We ran r²SCAN+D3(BJ) on neutral H(i) in TiZrGe2O8 (Cm) (supercell of 36 atoms) and found that its theoretical widest gap near the Fermi level is 3.394 eV and its theoretical gap between filled and empty levels is 0.237 eV.
We ran HSE06 on neutral Ba(i) in RuBaSbO6 (P312) (supercell of 27 atoms) (remark: doubtful) and found that its theoretical widest gap near the Fermi level is 1.436 eV.
When orthorhombic SiS2 is calculated with r²SCAN+D4, the theoretical widest gap near the Fermi level is 3.312 eV and the theoretical gap between filled and empty levels is 3.312 eV.
We ran HSE06 on As(P) in Ag2HPS4 (P1) (site fraction 1/4) and found that its theoretical widest gap near the Fermi level is 2.395 eV and its theoretical gap between filled and empty levels is 2.395 eV.
When a neutral H interstitial in Ba2Ag2SeTeF2 (P4mm) (32-atom cell) is calculated with HSE06, the theoretical widest gap near the Fermi level is 1.315 eV, the theoretical gap between filled and empty levels is 1.315 eV, the net spin moment of the cell is 1 μB and the largest spin moment on one atom is 0.188 μB.
When Cl(I) (site 1 of 4) in sodium calcium thallium iodide (NaCa2TlI6) (Amm2) (site fraction 1/18) is calculated with PBEsol, the theoretical widest gap near the Fermi level is 3.193 eV and the theoretical gap between filled and empty levels is 3.193 eV.
We ran HSE06 on Hf(Ti) in TiZr2GeO8 (C222) (site fraction 1/4) and found that its theoretical widest gap near the Fermi level is 4.558 eV and its theoretical gap between filled and empty levels is 4.558 eV.
Experiment gives undoped GaCuSr2O3S (P4/nmm) a band gap of 2.43 eV (powder, diffuse reflectance). We ran r²SCAN+rVV10 on Sn(Ga) in GaCuSr2O3S (P4/nmm) (12.5% Sn-doped) and found that its theoretical widest gap near the Fermi level is 0.794 eV and its theoretical gap between filled and empty levels is 0.000 eV.
When N(O) (3-fold site) in CaH2PbO2Br2 (Cm) (site fraction 1/8) is calculated with GW (G0W0 from r²SCAN) (remark: doubtful), the theoretical widest gap near the Fermi level is 2.098 eV.
Experimentally, ZnS (P63mc) has a band gap of 3.85 eV (4H). When 4H-ZnS is calculated with DD-r²SCANH+SOC, the theoretical widest gap near the Fermi level is 3.985 eV and the theoretical gap between filled and empty levels is 3.985 eV.
When Au substituting for Pd in Cs2PdH2 (Pnnm) (1 in 6) is calculated with r²SCAN0, the theoretical widest gap near the Fermi level is 2.139 eV and the theoretical gap between filled and empty levels is 0.000 eV.
We ran HISS on KCsSiH6 (F-43m) and found that its theoretical widest gap near the Fermi level is 3.734 eV and its theoretical gap between filled and empty levels is 3.734 eV.
We ran HSE06 on F(O) in francium nickel oxide (Fr2NiO2) (I4/mmm) (site fraction 1/10) (remark: doubtful) and found that its theoretical widest gap near the Fermi level is 2.508 eV.
When a sheet of TaMoSe4 is calculated with HSE06, the theoretical widest gap near the Fermi level is 1.109 eV and the theoretical gap between filled and empty levels is 0.580 eV.
When CuC2N3 (Cmcm) is calculated with HSE06+D3(BJ), the theoretical widest gap near the Fermi level is 3.763 eV and the theoretical gap between filled and empty levels is 3.763 eV.
When Cu3P2O8 (R3) is calculated with r2SCAN (remark: not the ground state), the theoretical widest gap near the Fermi level is 2.381 eV and the theoretical gap between filled and empty levels is 1.168 eV.
When undoped ZnO (wurtzite, P63mc) is measured, the band gap is 3.38 eV. We ran r2SCAN on Sn substituting for Zn in wurtzite ZnO (P63mc) (1 in 18) and found that its theoretical widest gap near the Fermi level is 1.078 eV and its theoretical gap between filled and empty levels is 1.078 eV.
When Ga(Hg) in mercury zinc telluride (HgZn2Te3) (C2) (site fraction 1/4) is calculated with HSE06, the theoretical widest gap near the Fermi level is 0.381 eV and the theoretical gap between filled and empty levels is 0.000 eV.
When neutral Se(Te) in Zn4S2SeTe (Pmm2) (supercell of 32 atoms) is calculated with revTPSS, the theoretical widest gap near the Fermi level is 1.272 eV and the theoretical gap between filled and empty levels is 1.272 eV.
We ran HSEsol on magnesium mercury zinc sulfide (MgHgZn2S4) (I-42m) and found that its theoretical widest gap near the Fermi level is 2.653 eV and its theoretical gap between filled and empty levels is 2.653 eV.
We ran PBEsol on neutral Al(i) in Al6PAs5 (P-4m2) (supercell of 48 atoms) and found that its theoretical widest gap near the Fermi level is 0.564 eV and its theoretical gap between filled and empty levels is 0.000 eV.
Experimentally, undoped RbCl (NaCl type, Fm-3m) has a band gap of 8.2 eV. We ran r2SCAN on Br(Cl) (site 2 of 2) in rubidium chloride (RbCl) (R3m) (site fraction 1/14) and found that its theoretical widest gap near the Fermi level is 5.242 eV and its theoretical gap between filled and empty levels is 5.242 eV.
We ran RS-DDH on cadmium mercury zinc sulfide (Cd2HgZnS4) (P-4m2) and found that its theoretical widest gap near the Fermi level is 1.599 eV and its theoretical gap between filled and empty levels is 1.599 eV.
We ran r²SCANh on In2Ga2Al3N7 (R3m) and found that its theoretical widest gap near the Fermi level is 1.847 eV and its theoretical gap between filled and empty levels is 1.847 eV.